DFT results

GGA-PBE gives monoclinic Ga1 In1 O6 Sc2 (Cm, #8) ([010] axis strained uniaxially by -1.5%) an effective mass of electrons of 0.46 m_e. MACE-MPA-0 (machine-learned potential) gives tetragonal Ba1 Ca1 O6 Ti2 (P4mm, #99) ([110] axis strained uniaxially by +1%) a strain-induced change in total energy of 0.661 meV per atom and a σ (uniaxial, tension positive) of 1.696 GPa. rVV10 gives hexagonal Bi1 Cl1 Te1 (P6<sub>3</sub>mc, #186) ([0001] axis strained by +1.5%, remaining dimensions unchanged) a computed minimum direct band gap of 1.063 eV. When Bi1 Cl1 Te1 (P63mc) is measured, the band gap is 0.77 eV (an absorption edge that doping may raise slightly, at 5 K, by infrared transmission, on thin flakes). GGA-PBEsol gives monoclinic Lu1 O7 Sc1 Si2 (C2, #5) (under +3.6% shear between [010] and [001]) an effective mass of electrons of 2.09 m_e.